Calculated properties

LiIr<sub>2</sub>Ge (space group Fm-3m) by PBEsol, quasi-harmonic to first order -> orientationally averaged linear TEC α at T = 300 K (GGA-PBEsol) 8.7 ppm/K, DFT-PBEsol average linear TEC in the range 300–1000 K 9.4 ppm/K, thermodynamic Gruneisen parameter γ<sub>th</sub> from PBEsol at T = 300 K 2.03, PBEsol temperature derivative of pressure at constant volume at 300 K 5.86 MPa/K
Th<sub>5</sub>SiSb<sub>3</sub> (space group P6<sub>3</sub>/mcm) by PBEsol, quasi-harmonic to first order -> orientationally averaged linear TEC α at T = 300 K (GGA-PBEsol) 8.7 ppm/K, DFT-PBEsol average linear TEC in the range 300–1000 K 9.0 ppm/K, thermodynamic Gruneisen parameter γ<sub>th</sub> from PBEsol at T = 300 K 1.60, PBEsol temperature derivative of pressure at constant volume at 300 K 2.40 MPa/K
LiFe3NiP12 (space group R-3) by PBEsol, quasi-harmonic to first order -> orientationally averaged linear TEC α at T = 300 K (GGA-PBEsol) 9.3 ppm/K, DFT-PBEsol average linear TEC in the range 300–1000 K 10.5 ppm/K, thermodynamic Gruneisen parameter γ<sub>th</sub> from PBEsol at T = 300 K 1.68, PBEsol temperature derivative of pressure at constant volume at 300 K 4.36 MPa/K
PdPtBe (space group P4/mmm) by PBEsol, quasi-harmonic to first order -> orientationally averaged linear TEC α at T = 300 K (GGA-PBEsol) 9.9 ppm/K, DFT-PBEsol average linear TEC in the range 300–1000 K 10.8 ppm/K, thermodynamic Gruneisen parameter γ<sub>th</sub> from PBEsol at T = 300 K 2.11, PBEsol temperature derivative of pressure at constant volume at 300 K 6.33 MPa/K
MgZn<sub>12</sub> (space group I4/mmm) by PBEsol, quasi-harmonic to first order -> orientationally averaged linear TEC α at T = 300 K (GGA-PBEsol) 26.9 ppm/K, thermodynamic Gruneisen parameter γ<sub>th</sub> from PBEsol at T = 300 K 2.40, PBEsol temperature derivative of pressure at constant volume at 300 K 6.49 MPa/K
Pd<sub>3</sub>TlH (space group Pm-3m) by PBEsol, quasi-harmonic to first order -> orientationally averaged linear TEC α at T = 300 K (GGA-PBEsol) 17.1 ppm/K, DFT-PBEsol average linear TEC in the range 300–1000 K 18.7 ppm/K, thermodynamic Gruneisen parameter γ<sub>th</sub> from PBEsol at T = 300 K 2.92, PBEsol temperature derivative of pressure at constant volume at 300 K 8.17 MPa/K
ZrCuSiP (space group P4/nmm) by PBEsol, quasi-harmonic to first order -> orientationally averaged linear TEC α at T = 300 K (GGA-PBEsol) 9.6 ppm/K, DFT-PBEsol average linear TEC in the range 300–1000 K 10.4 ppm/K, thermodynamic Gruneisen parameter γ<sub>th</sub> from PBEsol at T = 300 K 1.72, PBEsol temperature derivative of pressure at constant volume at 300 K 4.29 MPa/K
Ca3Au3PbAs2 (space group P-62m) by PBEsol, quasi-harmonic to first order -> orientationally averaged linear TEC α at T = 300 K (GGA-PBEsol) 18.8 ppm/K, thermodynamic Gruneisen parameter γ<sub>th</sub> from PBEsol at T = 300 K 2.14
barium monosilicide (space group Cmcm) by PBEsol, quasi-harmonic to first order -> orientationally averaged linear TEC α at T = 300 K (GGA-PBEsol) 13.0 ppm/K, DFT-PBEsol average linear TEC in the range 300–1000 K 13.6 ppm/K, thermodynamic Gruneisen parameter γ<sub>th</sub> from PBEsol at T = 300 K 1.03, PBEsol temperature derivative of pressure at constant volume at 300 K 1.35 MPa/K
La<sub>3</sub>Lu (space group Pm-3m) by PBEsol, quasi-harmonic to first order -> orientationally averaged linear TEC α at T = 300 K (GGA-PBEsol) 9.3 ppm/K, DFT-PBEsol average linear TEC in the range 300–1000 K 10.0 ppm/K, thermodynamic Gruneisen parameter γ<sub>th</sub> from PBEsol at T = 300 K 0.70, PBEsol temperature derivative of pressure at constant volume at 300 K 0.91 MPa/K
CaPdHg<sub>2</sub>In<sub>2</sub> (space group Pmma) by PBEsol, quasi-harmonic to first order -> orientationally averaged linear TEC α at T = 300 K (GGA-PBEsol) 22.6 ppm/K, thermodynamic Gruneisen parameter γ<sub>th</sub> from PBEsol at T = 300 K 2.21, PBEsol temperature derivative of pressure at constant volume at 300 K 4.03 MPa/K
CsBaOs<sub>4</sub>P<sub>4</sub> (space group P4/mmm) by PBEsol, quasi-harmonic to first order -> orientationally averaged linear TEC α at T = 300 K (GGA-PBEsol) 10.3 ppm/K, DFT-PBEsol average linear TEC in the range 300–1000 K 10.8 ppm/K, thermodynamic Gruneisen parameter γ<sub>th</sub> from PBEsol at T = 300 K 1.10
LuTiN2 (space group R-3m) by PBEsol, quasi-harmonic to first order -> orientationally averaged linear TEC α at T = 300 K (GGA-PBEsol) 8.0 ppm/K, DFT-PBEsol average linear TEC in the range 300–1000 K 9.4 ppm/K, thermodynamic Gruneisen parameter γ<sub>th</sub> from PBEsol at T = 300 K 1.86
hafnium(IV) silicate (space group I4<sub>1</sub>/amd) by PBEsol, quasi-harmonic to first order -> orientationally averaged linear TEC α at T = 300 K (GGA-PBEsol) 2.9 ppm/K, DFT-PBEsol average linear TEC in the range 300–1000 K 4.1 ppm/K, thermodynamic Gruneisen parameter γ<sub>th</sub> from PBEsol at T = 300 K 0.75 [experimental value: linear thermal expansion coefficient 2.77 10⁻⁶/K (polycrystal, 298 K, high-temperature XRD)]
ThRuSi<sub>3</sub> (space group I4mm) by PBEsol, quasi-harmonic to first order -> orientationally averaged linear TEC α at T = 300 K (GGA-PBEsol) 7.3 ppm/K, DFT-PBEsol average linear TEC in the range 300–1000 K 7.9 ppm/K, thermodynamic Gruneisen parameter γ<sub>th</sub> from PBEsol at T = 300 K 1.43, PBEsol temperature derivative of pressure at constant volume at 300 K 3.07 MPa/K
LaVTcB<sub>6</sub> (space group Imm2) by PBEsol, quasi-harmonic to first order -> orientationally averaged linear TEC α at T = 300 K (GGA-PBEsol) 6.0 ppm/K, DFT-PBEsol average linear TEC in the range 300–1000 K 7.8 ppm/K, thermodynamic Gruneisen parameter γ<sub>th</sub> from PBEsol at T = 300 K 1.47
LiLa<sub>3</sub>Bi<sub>5</sub> (space group P6<sub>3</sub>/mcm) by PBEsol, quasi-harmonic to first order -> orientationally averaged linear TEC α at T = 300 K (GGA-PBEsol) 19.6 ppm/K, thermodynamic Gruneisen parameter γ<sub>th</sub> from PBEsol at T = 300 K 2.13, PBEsol temperature derivative of pressure at constant volume at 300 K 3.00 MPa/K
PaPtSn (space group F-43m) by PBEsol, quasi-harmonic to first order -> orientationally averaged linear TEC α at T = 300 K (GGA-PBEsol) 7.6 ppm/K, DFT-PBEsol average linear TEC in the range 300–1000 K 8.0 ppm/K, thermodynamic Gruneisen parameter γ<sub>th</sub> from PBEsol at T = 300 K 1.72, PBEsol temperature derivative of pressure at constant volume at 300 K 3.01 MPa/K
NaAuSn (space group Pnma) by PBEsol, quasi-harmonic to first order -> orientationally averaged linear TEC α at T = 300 K (GGA-PBEsol) 19.9 ppm/K, thermodynamic Gruneisen parameter γ<sub>th</sub> from PBEsol at T = 300 K 1.59, PBEsol temperature derivative of pressure at constant volume at 300 K 2.79 MPa/K
TaP (space group I41md) by PBEsol, quasi-harmonic to first order -> orientationally averaged linear TEC α at T = 300 K (GGA-PBEsol) 5.1 ppm/K, DFT-PBEsol average linear TEC in the range 300–1000 K 5.7 ppm/K, thermodynamic Gruneisen parameter γ<sub>th</sub> from PBEsol at T = 300 K 1.43
Zr2SnC MAX phase (space group P63/mmc) by PBEsol, quasi-harmonic to first order -> orientationally averaged linear TEC α at T = 300 K (GGA-PBEsol) 7.4 ppm/K, DFT-PBEsol average linear TEC in the range 300–1000 K 8.2 ppm/K, thermodynamic Gruneisen parameter γ<sub>th</sub> from PBEsol at T = 300 K 1.50, PBEsol temperature derivative of pressure at constant volume at 300 K 3.03 MPa/K [experimental value: linear thermal expansion coefficient 8.3 10⁻⁶/K (211 MAX phase, polycrystal, dilatometry)]
Sr<sub>2</sub>Au<sub>3</sub>Ge<sub>5</sub> (space group Ibam) by PBEsol, quasi-harmonic to first order -> orientationally averaged linear TEC α at T = 300 K (GGA-PBEsol) 16.4 ppm/K, DFT-PBEsol average linear TEC in the range 300–1000 K 16.9 ppm/K, thermodynamic Gruneisen parameter γ<sub>th</sub> from PBEsol at T = 300 K 1.92, PBEsol temperature derivative of pressure at constant volume at 300 K 3.68 MPa/K
Yb<sub>2</sub>NiAg<sub>2</sub>Zn<sub>4</sub> (space group Cm) by PBEsol, quasi-harmonic to first order -> orientationally averaged linear TEC α at T = 300 K (GGA-PBEsol) 18.3 ppm/K, thermodynamic Gruneisen parameter γ<sub>th</sub> from PBEsol at T = 300 K 1.94, PBEsol temperature derivative of pressure at constant volume at 300 K 4.76 MPa/K
Mo<sub>2</sub>CuAl<sub>5</sub> (space group P-4m2) by PBEsol, quasi-harmonic to first order -> orientationally averaged linear TEC α at T = 300 K (GGA-PBEsol) 8.9 ppm/K, DFT-PBEsol average linear TEC in the range 300–1000 K 9.8 ppm/K, thermodynamic Gruneisen parameter γ<sub>th</sub> from PBEsol at T = 300 K 1.61, PBEsol temperature derivative of pressure at constant volume at 300 K 4.06 MPa/K
La<sub>7</sub>Ge<sub>2</sub>As<sub>5</sub> (space group Cmmm) by PBEsol, quasi-harmonic to first order -> orientationally averaged linear TEC α at T = 300 K (GGA-PBEsol) 9.8 ppm/K, DFT-PBEsol average linear TEC in the range 300–1000 K 10.1 ppm/K, thermodynamic Gruneisen parameter γ<sub>th</sub> from PBEsol at T = 300 K 1.37, PBEsol temperature derivative of pressure at constant volume at 300 K 1.98 MPa/K
CoAl3O6 (space group R3) by PBEsol, quasi-harmonic to first order -> orientationally averaged linear TEC α at T = 300 K (GGA-PBEsol) 5.6 ppm/K, DFT-PBEsol average linear TEC in the range 300–1000 K 7.6 ppm/K, thermodynamic Gruneisen parameter γ<sub>th</sub> from PBEsol at T = 300 K 1.26, PBEsol temperature derivative of pressure at constant volume at 300 K 3.99 MPa/K
TbNi2In (space group Fm-3m) by PBEsol, quasi-harmonic to first order -> orientationally averaged linear TEC α at T = 300 K (GGA-PBEsol) 15.7 ppm/K, DFT-PBEsol average linear TEC in the range 300–1000 K 16.1 ppm/K, thermodynamic Gruneisen parameter γ<sub>th</sub> from PBEsol at T = 300 K 2.18, PBEsol temperature derivative of pressure at constant volume at 300 K 5.40 MPa/K
DyRh2Sn (space group I4/mmm) by PBEsol, quasi-harmonic to first order -> orientationally averaged linear TEC α at T = 300 K (GGA-PBEsol) 11.3 ppm/K, DFT-PBEsol average linear TEC in the range 300–1000 K 11.7 ppm/K, thermodynamic Gruneisen parameter γ<sub>th</sub> from PBEsol at T = 300 K 2.26, PBEsol temperature derivative of pressure at constant volume at 300 K 5.21 MPa/K
NaZnBi (space group P4/nmm) by PBEsol, quasi-harmonic to first order -> orientationally averaged linear TEC α at T = 300 K (GGA-PBEsol) 29.1 ppm/K, thermodynamic Gruneisen parameter γ<sub>th</sub> from PBEsol at T = 300 K 1.48
Yb<sub>3</sub>LuPd<sub>4</sub> (space group Im-3m) by PBEsol, quasi-harmonic to first order -> orientationally averaged linear TEC α at T = 300 K (GGA-PBEsol) 14.3 ppm/K, DFT-PBEsol average linear TEC in the range 300–1000 K 14.7 ppm/K, thermodynamic Gruneisen parameter γ<sub>th</sub> from PBEsol at T = 300 K 1.79, PBEsol temperature derivative of pressure at constant volume at 300 K 3.80 MPa/K
YRuSi (space group Pnma) by PBEsol, quasi-harmonic to first order -> orientationally averaged linear TEC α at T = 300 K (GGA-PBEsol) 8.3 ppm/K, DFT-PBEsol average linear TEC in the range 300–1000 K 9.0 ppm/K, thermodynamic Gruneisen parameter γ<sub>th</sub> from PBEsol at T = 300 K 1.58, PBEsol temperature derivative of pressure at constant volume at 300 K 3.50 MPa/K
LiLaI<sub>2</sub> (space group R-3m) by PBEsol, quasi-harmonic to first order -> orientationally averaged linear TEC α at T = 300 K (GGA-PBEsol) 27.2 ppm/K, thermodynamic Gruneisen parameter γ<sub>th</sub> from PBEsol at T = 300 K 1.94